hcp Ru in #194
functional: BLYP
lattice parameter a: 2.767 Å
cell parameter along the c axis: 4.351 Å
measured: a = 2.704, c = 4.281 Å (hcp)

orthorhombic NaFeO$_{2}$ in #33
functional: HSE06+D3
lattice parameter a: 5.639 Å
unit-cell parameter b: 7.043 Å
cell parameter along the c axis: 5.330 Å
measured: a = 5.672, b = 7.136, c = 5.377 Å (diffraction, on the paper's own axes)

melonite (NiTe$_{2}$)
functional: PBE
lattice parameter a: 3.892 Å
cell parameter along the c axis: 5.332 Å
measured: a = 3.869, c = 5.308 Å (melonite, cadmium iodide type)

rhombohedral Na$_{3}$Sn$_{2}$ClF$_{6}$ in #167
functional: PBE+D3
lattice parameter a: 5.742 Å
cell parameter along the c axis: 43.148 Å
measured: a = 5.741, c = 43.503 Å (296 K, X-ray diffraction)